Calculated properties

[Boltzmann equation in r²SCAN+U] trigonal Rb2LiCoF6 in #164, temperature: 300: average lattice thermal conductivity at 300 K from the Boltzmann transport equation with r2SCAN+U = 1.60 W m⁻¹ K⁻¹, κ_lat along the lowest-conductivity axis (T = 300 K, BTE, r²SCAN+U) = 1.19 W m⁻¹ K⁻¹, ratio of κ_ph along the most conductive direction to that along the least conductive (300 K, Boltzmann equation, r²SCAN+U) = 2.05
[Boltzmann equation in r²SCAN+U] layered LiCoO2 in #166, temperature: 300: average lattice thermal conductivity at 300 K from the Boltzmann transport equation with r2SCAN+U = 30.32 W m⁻¹ K⁻¹; vs measured: thermal conductivity = 4 W/(m K) (polycrystal, 280 K, steady-state)